Compound  Symmetry  System  experimental value  Method  Calculated bandgap energy [eV]
InAuBa$_6$N$_2$  P$\bar{6}$m2  -  -  r2SCAN  0.00
elpasolite BiKCs$_2$Cl$_6$  -  -  optical gap = 3.35 eV (powder, diffuse reflectance)  DD-RSH-CAM with spin-orbit coupling  5.73
ZnP$_2$S$_3$  P$\bar{1}$  -  -  r2SCAN+rVV10  1.08
WMo2Se4S2  P3m1  -  -  DD-r2SCANH with spin-orbit coupling  1.04
SrMg2Bi2  P-3m1  -  -  HSE06  1.13
cesium peroxide (Cs$_2$O$_2$)  Immm  -  -  r2SCAN  2.13
PaIr2B2C  I4/mmm  -  -  r2SCAN  0.00
Pb$_3$SrGeSe$_5$  R3m  start: r²SCAN  -  GW (G0W0@r2SCAN)  1.13
Cs2TeSe2  Imm2  -  -  HSE06  1.42
LiMoO$_6$As  Pna2$_1$  -  -  r2SCAN  3.10
Ga$_4$Ta  Im$\bar{3}$m  -  -  PBEsol  0.00
ThMg2C2  P-3m1  -  -  DD-RSH-CAM with spin-orbit coupling  1.24
BiCsO$_2$  C2/c  -  -  G0W0 with spin-orbit coupling  3.96
cadmium hydroxybromide (Cd(OH)Br)  P3m1  -  -  DD-r2SCANH with spin-orbit coupling  3.76
Al2TeS4  P42/mnm  -  -  HSE06  3.06
AuNa$_2$Sb  P6$_3$/mmc  -  -  HSE06  0.00
YCsTe$_2$  R$\bar{3}$m  -  -  HSE06  1.95
LiSi(CN2)N  P3m1  -  -  HSE06  3.16
Nb2MoOs  Fm-3m  -  -  r2SCAN  0.00
NaSb  P2$_1$/c  -  band gap = 0.82 eV  HSE06  0.89
ordered Mg$_{0.5}$Hg$_{0.5}$O  R$\bar{3}$m  -  -  G0W0 with spin-orbit coupling  3.39
AgPd$_2$H$_3$  Immm  -  -  r2SCAN  0.00
lithium metaborate (LiBO$_2$)  P4$_1$2$_1$2  -  LiBO2 (P21/c): optical gap = 7.56 eV (vacuum-UV transmission cutoff)  HSE06  9.64
indium monosulfide (InS)  Pnnm  -  band gap = 2.07 eV (β, orthorhombic, indirect)  r2SCAN  1.82
Ga$_2$Mg$_3$Si$_3$N$_8$  P$\bar{4}$  -  -  r2SCAN+rVV10  3.73
YLiGe  Pnma  -  -  HSE06  0.00
magnesium dimolybdate (MgMo$_2$O$_7$)  P2$_1$/c  -  -  r2SCAN  4.05
arsenic pentachloride (AsCl$_5$)  Pmmn  -  -  r2SCANh  2.62
ScRhH4  Cmcm  -  -  r2SCAN  0.00
ordered Mg$_{0.5}$Zn$_{0.5}$Te$_{0.25}$Se$_{0.75}$  Amm2  -  -  HSE06  2.17
Cs$_2$SeI$_6$  Fm$\bar{3}$m  -  -  HSE06  1.36
PtMnI$_6$  R$\bar{3}$  -  -  r2SCAN+U  0.60